{"compound": "Si3Ge", "space_group": "P-4m2", "system": "Ga-for-Si substitution (next to 4 Si), 1 out of 24", "method": "DFT-r2SCAN", "computed largest spacing between adjacent energy levels near the Fermi level [eV]": 0.483, "computed energy gap between occupied and unoccupied states [eV]": 0.000}
{"compound": "ZnMgGeO4", "space_group": "Imma", "method": "RPBE", "computed largest spacing between adjacent energy levels near the Fermi level [eV]": 2.119, "computed energy gap between occupied and unoccupied states [eV]": 2.119}
{"compound": "NbOI2", "space_group": "P1", "system": "neutral Nb vacancy, 32-atom cell", "method": "DFT (LDA)", "computed largest spacing between adjacent energy levels near the Fermi level [eV]": 0.444, "computed energy gap between occupied and unoccupied states [eV]": 0.000, "measured": "NbOI2 (C2): optical gap 1.74 eV (nanostructure, 100 nm, optical absorption)"}
{"compound": "AlGaN2", "space_group": "P3m1", "system": "O-for-N substitution (next to 1 Al and 3 Ga), 1 out of 16", "method": "revPBE", "computed largest spacing between adjacent energy levels near the Fermi level [eV]": 2.424, "computed energy gap between occupied and unoccupied states [eV]": 0.000}
{"compound": "In3GaSe4", "space_group": "Pm", "system": "Sn substituting for In (site 1 of 3), 8.33% Sn", "method": "r²SCAN+rVV10", "computed largest spacing between adjacent energy levels near the Fermi level [eV]": 0.578, "computed energy gap between occupied and unoccupied states [eV]": 0.000}
{"compound": "scheelite-type zirconium(IV) silicate", "system": "vanadium-for-Zr substitution, 1 out of 4", "method": "DFT-PBEsol", "computed largest spacing between adjacent energy levels near the Fermi level [eV]": 1.153, "computed energy gap between occupied and unoccupied states [eV]": 0.512, "measured": "undoped ZrSiO4 (body-centred tetragonal, I41/amd): band gap 6.5 eV (approximate)"}
{"compound": "In2Ga5P7", "space_group": "Imm2", "system": "Hg substituting for Ga (site 1 of 3), 20% Hg", "method": "TPSS", "computed largest spacing between adjacent energy levels near the Fermi level [eV]": 0.550, "computed energy gap between occupied and unoccupied states [eV]": 0.000}
{"compound": "zirconium(IV) oxide", "space_group": "Ccce", "system": "(110) biaxial strain, ε_∥ = +2%", "method": "DFT-HSE06", "computed largest spacing between adjacent energy levels near the Fermi level [eV]": 5.685, "computed energy gap between occupied and unoccupied states [eV]": 5.685, "measured": "unstrained ZrO2 (phase not stated): band gap 5.8 eV (indirect)"}